Calculated properties

PBEsol predicts that B2 CuPd [Pm-3m, #221] has an average volume per atom of 13.0 Å³ per atom. Measurements on it find a volume of 13.34 Å³/atom (diffraction).
r²SCAN+D3(BJ) predicts that C6H18B3Cl6N3Pb3 [R3c] (remark: doubtful) has a directionally averaged hole effective mass (harmonic mean) of 1.894 m_e.
PBEsol+DMFT predicts that SnMnLi2Se4 [I-4, #82] (+3% biaxial strain in the (110) plane, other dimensions held) has a largest long-lived d-shell local moment in the paramagnetic state of 4.811 μ_B and a largest instantaneous d-shell magnetic moment of 4.831 μ_B.
r2SCAN gives Mo2W3N5 [Cm, #8] (+1% biaxial strain in the (001) plane) an average volume per atom of 10.3 Å³ per atom.
EAM (force field) gives Co4CuAl5 [R-3m] (+3% biaxial strain in the (0001) plane) a strain energy per atom of 14.15 meV per atom and an average of the two in-plane principal stresses (tension taken as positive) of 4.939 GPa.
PBEsol gives rock-salt ZnS [Fm-3m] (-1.6% biaxial strain in the (001) plane) an average volume per atom of 15.6 Å³ per atom. Measurements on unstrained ZnS (P63mc) find a volume of 19.81 Å³/atom (diffraction).
N12 gives Al3Tl2P3S3 [Pmm2, #25] an average volume per atom of 23.3 Å³ per atom.
HSE06+D3(BJ) predicts that C6H5N3OTe [P21, #4] (at 6 GPa) has a calculated minimum direct band gap of 2.323 eV.
SevenNet-0 (machine-learned potential) predicts that Ag3AuSr4 [Pmm2, #25] (on the lattice of Sr4AuZn3) has a K_0 of 29 GPa.
r2SCAN predicts that In3Se [I4/mmm, #139] has a density ρ of 6.633 g cm⁻³, a mean distance to the closest neighbouring atom of 3.208 Å, a lattice parameter along the a axis of 4.536 Å, a unit-cell parameter c of 20.61 Å and a d_min(In–any atom) of 3.207 Å.
HSE06 predicts that B2Al5P7 [R3m, #160] has a calculated minimum direct band gap of 2.052 eV.
revTPSS gives SrNiSO6 [P312] (remark: doubtful: it includes the strain energy of another functional's geometry) an E_f of -1.38 eV/atom.
HSE06 gives AuSbTe2 [Amm2, #38] a calculated E_gap of 0.00 eV.
SG4 predicts that Os3W [Pmmn, #59] has a near-Fermi-level density of states (DOS, window half-width ≈ 0.2 eV) of 0.787 states/eV per atom.
HSE06+D3 predicts that C16H11ClO [P1, #1] has a calculated E_gap of 3.18 eV.
r2SCAN gives SnPd2Ag3 [C2, #5] (at 5 GPa) a distance from palladium to the furthest atom in its first coordination sphere of 2.910 Å and a volume change of -3.675 %.
rVV10 gives C26H18N4Ni [Cmc21, #36] (at 1 GPa) a calculated E_gap of 1.25 eV.
LAK gives Be4CdS3Te2 [Imm2, #44] (+2.25% shear strain between [001] and [100]) a directionally averaged hole effective mass (harmonic mean) of 0.453 m_e.
r2SCAN predicts that NaRbCsAs [P63mc, #186] (at 1 GPa) has an electron effective mass m* of 0.18 m_e.
SCAN+rVV10 predicts that Ti3Cr2C2N3 [R3m] has a calculated E_gap of 0.00 eV.
PET-OMat-S (machine-learned potential) predicts that Mn5PtCoFe [Pmm2, #25] has a G_H of 96.81 GPa, an aggregate Young's modulus Y (VRH) of 206.2 GPa, a VRH Poisson's ratio of 0.065, a longitudinal wave speed c_L in a polycrystal of 4.521 km/s, a polycrystalline transverse sound velocity of 3.084 km/s and a Debye temperature (elastic) of 438.1 K.
PBEsol gives anatase HfO2 an E_f of -3.65 eV/atom. As measured, HfO2 (phase not stated) has a formation enthalpy of -271.5 kcal/mol (298 K).
HSE06+D3(BJ) gives InTe2 [P63/mmc] a calculated E_gap of 0.00 eV.
LDA gives Rh3CoP4S4 [R3, #146] (remark: doubtful: it includes the strain energy of another functional's geometry) an E_f of -0.92 eV/atom.
AM05 gives cubic double perovskite NbAlSr2O6 (-1.5% biaxial strain in the (001) plane) (remark: doubtful) a directionally averaged hole effective mass (harmonic mean) of 1.141 m_e.
HSE06 gives TiMnO3 [R3c] (at 7.5 GPa) a net magnetization of 0.00 μ_B/atom.
rigid-ion Morse (force field) predicts that TiGe2SiO8 [Cmmm, #65] has a G_H of 151.2 GPa, an aggregate Young's modulus Y (VRH) of 382.4 GPa, a VRH Poisson's ratio of 0.264, a longitudinal wave speed c_L in a polycrystal of 9.577 km/s, a polycrystalline transverse sound velocity of 5.423 km/s and a Debye temperature (elastic) of 850.9 K.
HSE06 gives AlTi3 [P63/mmc, #194] (+1.2% biaxial strain in the (10-10) plane) an average volume per atom of 16.6 Å³ per atom. Measurements on unstrained AlTi3 (P63/mmc) find a volume of 16.72 Å³/atom (300 K, diffraction).
r²SCAN+D3(BJ) predicts that AlSe2 [P-1, #2] has a K_0 of 21 GPa.
revTPSS predicts that CePtPO [P4/nmm] has a near-Fermi-level density of states (DOS, window half-width ≈ 0.2 eV) of 1.294 states/eV per atom.
LDA predicts that wolframite-type MoMgO4 has an average volume per atom of 10.4 Å³ per atom. In the lab, MoMgO4 (C2/m) shows a volume of 13.23 Å³/atom (293 K, diffraction).
SevenNet-l3i5 (machine-learned potential) predicts that PtIr5 [Cmmm, #65] has a K_0 of 329 GPa.